Crystal	Space group	System	Method	Remark	Result	experiment
GaAl$_{3}$O$_{6}$	No. 8	-	Slack's formula on r²SCAN's elastic constants	-	κ$_{lat}$ at 300 K from Slack's equation 19.0 W/m-K	-
(1$\bar{2}$1) (BF$_{3}$)(SeOF$_{2}$)(CF$_{4}$)$_{2}$ surface	No. 1	-	r²SCAN+D4	-	surface energy 0.06 J/m^2	-
Be$_{2}$SiS$_{4}$	No. 4	-	r²SCAN+rVV10	-	volume per atom 17.1 A^3/atom	-
Hf4TiSn3O16	P1	-	r²SCAN	-	net spin moment 0.00 μB per atom	-
SrSbO3	R-3	-	r²SCAN	with spin-orbit coupling	decomposition energy (negative if stable) 141 meV per atom	-
ZnHf$_{2}$Zr$_{3}$Ta$_{2}$O$_{16}$	No. 2	-	r²SCAN	-	formation energy per atom -3.36 eV atom⁻¹	-
(001) CaHf$_{3}$S$_{6}$ surface	No. 12	-	PBEsol	-	vacuum work function 2.17 eV	-
Li$_{2}$Y$_{2}$MgHfZr$_{3}$N$_{8}$	No. 156	-	PBEsol	-	mass per unit volume 6.57 g cm⁻³; decomposition energy (negative if stable) 18 meV per atom; electronic DOS g(E$_{F}$) 0.13 per eV per atom	-
AcVO$_{4}$	No. 88	-	HSE06	-	calculated E$_{gap}$ 4.88 eV	-
(100) Sr$_{2}$Rh surface	No. 140	-	r²SCAN	-	surface energy 0.34 J/m^2	-
Cu$_{2}$In$_{3}$Ge	No. 115	-	r²SCAN	-	RMS Fermi velocity v$_{F}$,rms 10.53 10⁵ m/s; plasma frequency ω$_{p}$ along a 7.05 eV; ħω_p,b 7.05 eV; intraband plasma frequency for c-axis polarisation 6.41 eV	-
LuNiAs	F-43m	-	HSE06	-	calculated E$_{gap}$ 0.69 eV	-
TiGeVO$_{6}$	No. 33	-	Meep, on r²SCAN+U with the gap of HSE06	-	wire-grid PER at 193 nm 41.7 dB; transmission of the wire grid at 193 nm 26 %	-
LaFeC2	Amm2	-	r²SCAN	-	volume per atom 14.3 A^3/atom	-
Cu5NiGa2S8	Imm2	-	r²SCAN	-	volume per atom 17.8 A^3/atom	-
brannerite-type CdV2O6	C2/m	-	Meep, on r²SCAN+U with the gap of HSE06	-	wire-grid PER at 193 nm 43.5 dB; transmission of the wire grid at 193 nm 29 %	-
corundum-type Mg$_{4}$Ta$_{2}$O$_{9}$	No. 165	-	r²SCAN, at 300 K with vibrations	-	mean atomic volume at T = 300 K (r²SCAN, lattice vibrations included) 10.90 A^3/atom	volume 10.82 Å³/atom (diffraction)
hexagonal mercury monoxide	-	-	at 0 K, r²SCAN+D4	-	max. clamped EO coefficient r$_{ij}$ 3.45 pm/V; largest product of refractive index cubed and clamped Pockels coefficient 40.7 pm/V; best-direction ratio of clamped n³r to the dielectric constant along the field 4.28 pm/V	-
Ba2AgBi	Amm2	-	r²SCAN+rVV10	-	bulk modulus K 29 GPa	-
MnGe$_{2}$O$_{6}$	No. 136	-	HSE06	the magnetic order is undecided	net spin moment 0.00 μB per atom	-
hafnium pyroarsenate	No. 14	-	a calculation of effective masses (r²SCAN on HSE06's structure, without spin-orbit coupling)	-	vertical energy spacing from the valence band edge to the next band below 0.07 eV	-
FeAlO$_{3}$	No. 161	-	r²SCAN+U	-	volume per atom 9.3 A^3/atom	FeAlO3 (Pna21): volume 9.82 Å³/atom (30 K, diffraction)
(100) Ga$_{3}$GeSbAs$_{2}$ surface	No. 44	-	r²SCAN+rVV10	-	surface energy 0.86 J/m^2	-
Mn$_{3}$VS$_{4}$	No. 221	temperature: 300	r²SCAN+rVV10	-	proportion of heat-carrying phonon scattering due to four-phonon interactions in an r2SCAN BTE calculation at 300 K 19.0 %; phonon mean free path at 50% cumulative lattice thermal conductivity at 300 K (BTE, r2SCAN) 158.0 nm	-
LiMg4Cu4Ge4	P-43m	-	r²SCAN+rVV10	-	volume per atom 15.9 A^3/atom	-
In$_{4}$Bi$_{3}$	No. 11	-	r²SCAN+rVV10	-	volume per atom 28.9 A^3/atom	-
CuAl$_{4}$As$_{3}$TeSe	No. 44	-	HSE06	-	calculated E$_{gap}$ 1.35 eV	-
diboron trioxide	No. 206	-	r²SCAN	-	mass per unit volume 1.31 g cm⁻³; decomposition energy (negative if stable) 37 meV per atom; cohesion energy 6.69 eV atom⁻¹	B2O3 (amorphous, vitreous): density 1.81 g/cm³; B2O3 (phase not stated): cohesive energy 3145.7 kJ/mol (298 K, enthalpy of atomisation at 298.15 K)
Li$_{2}$PdSn	No. 216	-	r²SCAN	-	formation energy per atom -0.59 eV atom⁻¹	-
Sc3HfN4	Cmmm	-	r²SCAN	-	majority-minus-minority spin polarisation of the current 0.00 %; lowest Drude plasma frequency in any crystal direction 5.02 eV; maximum directional plasma frequency ω$_{p}$,max 5.23 eV; resistivity–mean free path product 16.4 10⁻¹⁶ Ω m²; best-axis ρλ product 16.0 10⁻¹⁶ Ω m²; product of bulk resistivity and mean free path along the least favourable axis 17.3 10⁻¹⁶ Ω m²	-
HgGa$_{2}$	No. 164	-	r²SCAN+rVV10	-	shear modulus 13 GPa; elastic modulus (E) 36 GPa	-
Ag$_{3}$NiCoMnO$_{6}$	No. 5	-	r²SCAN+U	-	largest atom-resolved magnetic moment 2.72 μB; saturation magnetic polarisation J$_{s}$ 0.00 T; E(lowest non-FM order) − E(FM) -8 meV per magnetic atom	-